monoclinic Li4 Mn1 O6 Pb1 [C2] by r²SCAN+U → magnetic moment 0.00 μB per atom
tetragonal In1 Na1 Te4 Zn2 [I4̄2m] by DFT-HSE06 → magnetic moment 0.00 μB per atom
Zn2Cr5(PO4)6 [P-1] by r²SCAN+U → magnetic moment 0.00 μB per atom
monoclinic Ag5 S6 Sc1 Sr2 [C2/m] by DFT-r2SCAN → magnetic moment 0.00 μB per atom
tetragonal Bi1 Sc2 [P4/nmm] by r²SCAN+rVV10 (remark: the magnetic order is undecided) → magnetic moment 0.16 μB per atom
orthorhombic Nd3 O1 Zn1 [Cmcm] by DFT-r2SCAN (remark: 4f moments left out) → magnetic moment 0.00 μB per atom
tetragonal B2 Co5 Ti3 [P4/mbm] by DFT-r2SCAN → magnetic moment 0.00 μB per atom
tetragonal N5 Ta4 [I4/m] by r²SCAN+rVV10 → magnetic moment 0.00 μB per atom
Sc4CoNi2 [R-3m] by DFT-r2SCAN → magnetic moment 0.00 μB per atom
schafarzikite-type CoSb₂O₄ by DFT-r2SCAN (remark: the magnetic order is undecided) → magnetic moment 0.43 μB per atom
La2InN [Cmcm] by DFT-r2SCAN → magnetic moment 0.00 μB per atom
orthorhombic Bi1 Ge4 Te5 [Immm] by DFT-r2SCAN → magnetic moment 0.00 μB per atom
NaSi [C2/c] by r²SCAN+rVV10 → magnetic moment 0.00 μB per atom
tetragonal C1 N4 Sc5 [I4/m] by DFT-r2SCAN → magnetic moment 0.00 μB per atom
monoclinic Co1 Cr2 Se4 [C2/m] by DFT-r2SCAN → magnetic moment 0.00 μB per atom
rhombohedral B2 C1 Pu1 [R3̄m] by DFT-r2SCAN (remark: the magnetic order is undecided) → magnetic moment 0.43 μB per atom
monoclinic Au3 Li6 Tl1 [P2₁/m] by DFT-r2SCAN → magnetic moment 0.00 μB per atom
DyNiAl [P-62m] by DFT-r2SCAN (remark: 4f moments left out) → magnetic moment 0.00 μB per atom; vs experiment: saturation moment per atom = 2 μB (Fe2P type, polycrystal, 4 K, vibrating sample magnetometer)
kesterite-type Cu₂ZnGeS₄ by HSE06+D3 → magnetic moment 0.00 μB per atom
monoclinic Ge1 O5 Sc2 [C2/c] by DFT-HSE06 → magnetic moment 0.00 μB per atom
SrBe2N2 [I4/mcm] by DFT-r2SCAN → magnetic moment 0.00 μB per atom
GaAsSe3 [Cmc21] by HSE06+D3 → magnetic moment 0.00 μB per atom
tetragonal La1 Na1 Se4 [P4/nbm] by r²SCAN+rVV10 → magnetic moment 0.00 μB per atom
double perovskite Ca₂ScNbO₆ by DFT-r2SCAN → magnetic moment 0.00 μB per atom
triclinic Cu1 F6 Pt1 [P1̄] by DFT-r2SCAN (remark: the magnetic order is undecided) → magnetic moment 0.12 μB per atom
rhombohedral O3 Sc2 [R3̄c] by DFT-HSE06 → magnetic moment 0.00 μB per atom
tetragonal Bi2 Br1 Lu1 O4 [P4/mmm] by r²SCAN+rVV10 → magnetic moment 0.00 μB per atom
trigonal S1 Sb2 Sn2 Te4 [P3̄m1] by r²SCANh → magnetic moment 0.00 μB per atom
hexagonal C1 F1 O3 Rb1 Sr1 [P6̄m2] by rev-vdW-DF2 → magnetic moment 0.00 μB per atom
tetragonal Bi1 Pd2 Pr5 [I4/mcm] by r²SCAN+rVV10 (remark: 4f moments left out) → magnetic moment 0.00 μB per atom
hexagonal Dy1 Mn6 Sn6 [P6/mmm] by DFT-r2SCAN (remark: 4f moments left out; the magnetic order is undecided) → magnetic moment 0.00 μB per atom; vs experiment: saturation moment per atom = 0.2385 μB (4.2 K, high-field free-powder magnetisation)
tetragonal Ta1 V1 W1 [P4/nmm] by DFT-r2SCAN → magnetic moment 0.00 μB per atom